DFT results

Calculations on a sheet of YOI in P4/nmm (2 layers) with vdW-DF-C09 yield an ionization potential of 6.30 eV.
Calculations on ScBiO2S in Cmcm with PBEsol yield a mean Sc–neighbor distance (4 nearest neighbors) of 2.056 angstrom.
With r2SCAN, we obtain for the (0001) surface of α-quartz GeO<sub>2</sub> in P3<sub>2</sub>21, no. 154 (9.5 Å thick) an ionization potential of 8.63 eV.
Calculations on the (001) surface of TaAg in P4/nmm, no. 129 (12.1 Å thick) with PET-MAD-S 1.6 (machine-learned potential) yield an E<sub>surf</sub> of 4.50 J/m^2.
As measured, TiO2 (P42/mnm) has a volume of 10.41 Å³/atom (diffraction). Calculations on TiO<sub>2</sub> in P6<sub>2</sub>22, no. 180 with Buckingham (force field) yield a cell volume per atom of 21.4 A^3/atom.
With PBEsol, we obtain for Zn<sub>2</sub>SnSiN<sub>4</sub> in Pc, no. 7 an ε<sub>∞</sub> (isotropic average) of 6.149 and a zero-frequency electronic refractive index (directional average) of 2.480.
Calculations on a neutral Te vacancy (site 8 of 8) in W3MoTe8 in Pm (24-atom cell, from the pure elements) with optB88-vdW (remark: doubtful: it includes the strain energy of another functional's geometry) yield a formation energy E<sub>f</sub> of 1.88 eV.
Calculations on neutral interstitial hydrogen in Li<sub>2</sub>MgMn<sub>3</sub>O<sub>8</sub> in R-3m, no. 166 (28-atom supercell) with PBE yield a net magnetic moment of the simulation cell (spin only) of 17 Bohr magnetons and a maximum spin magnetic moment on a single atom of 2.383 Bohr magnetons.
Calculations on the (11-20) surface of MoSiC<sub>2</sub> in P3m1, no. 156 (9.3 Å thick) with r2SCAN yield a workfunction of 4.55 eV.
Calculations on the (010) surface of CdBiO<sub>2</sub>Br in P2<sub>1</sub>/m, no. 11 (8.4 Å thick) with PBEsol yield an ionization potential of 6.34 eV.
With PBE, we obtain for the (11-20) surface of ScY<sub>2</sub>AlO<sub>6</sub> in P-6m2, no. 187 (7.1 Å thick) an E<sub>surf</sub> of 0.98 J/m^2.
Measurements on BaO (Fm-3m) find an electron affinity of 0.57 eV (powder, quoted from Tsou and Hensley). Calculations on the (110) surface of rock-salt BaO (7.8 Å thick) with PBEsol yield a CBM depth below vacuum of 1.04 eV.